First-principles data

| crystal | space group | case | method | remark | result | measured |
|---|---|---|---|---|---|---|
| ordered Ca0.5Sr0.5TiO3 | Fm-3m, cubic | - | PBEsol | - | volume 11.6 Å³ per atom | - |
| NbTaCN | R-3m, rhombohedral | R-3m order with 12% unlike pairs | LDA | doubtful: it includes the strain energy of another functional's geometry | formation energy -1.18 eV per atom | - |
| ordered W0.5Mo0.5Si2 | P4/mmm, tetragonal | -1% uniaxial strain along [110] | PBEsol | - | lattice constant a 3.184 Å; lattice constant c 7.835 Å; density 8.201 g/cm³; mean distance to the nearest neighbour 2.585 Å; shortest distance from Si to its first shell of neighbours 2.579 Å; longest distance from Si to its first shell of neighbours 2.628 Å | - |
| Co3YB2 | P6/mmm, hexagonal | +1% biaxial strain in the (0001) plane | PBE | - | density of states within about 0.2 eV of the Fermi level 0.554 states/eV per atom; energy relative to the unstrained cell 2.255 meV/atom; mean in-plane stress, positive in tension 3.149 GPa | - |
| NiCO3 | R-3c | - | PBE | not the ground state | largest spin moment on one atom 1.610 μB | ordered moment = 1.9 μB (for Ni, at 4.5 K, by neutron diffraction, on a powder) |
| CdF2 | - | nanosheet | PET-MAD-S 1.6 (machine-learned potential) | without LO-TO splitting | highest zone-center phonon frequency 338 cm⁻¹ | - |
| hcp Ag | P6_3/mmc, hexagonal | +1.5% biaxial strain in the (0001) plane, other dimensions held | SCC-DFTB (tight binding) | without LO-TO splitting | highest zone-center phonon frequency 103 cm⁻¹ | - |
| ordered W0.5Mo0.5O3 | Imma, orthorhombic | +1% uniaxial strain along [010] | AM05 | doubtful: the gap is so narrow that the bands may be crossed or inverted | calculated band gap 0.03 eV | - |
| ordered AlAs0.25Sb0.75 | R3m, rhombohedral | +3% biaxial strain in the (0001) plane, other dimensions held | PBEsol | doubtful: the gap is so narrow that the bands may be inverted | mean electron effective mass 0.07 electron masses | - |
| YAlO3 | R-3c | +1.5% biaxial strain in the (0001) plane | PW91 | - | volume 10.6 Å³ per atom | unstrained YAlO3 (P63/mmc): volume = 12.34 Å³/atom (diffraction) |
| MnBi2Te4 | - | sheet | TPSS | - | largest spin moment on one atom 4.229 μB | - |
| Mo3Ti3C4Si2 | P-3m1, trigonal | - | SevenNet-l3i5 (machine-learned potential) | without LO-TO splitting | highest zone-center phonon frequency 682 cm⁻¹ | - |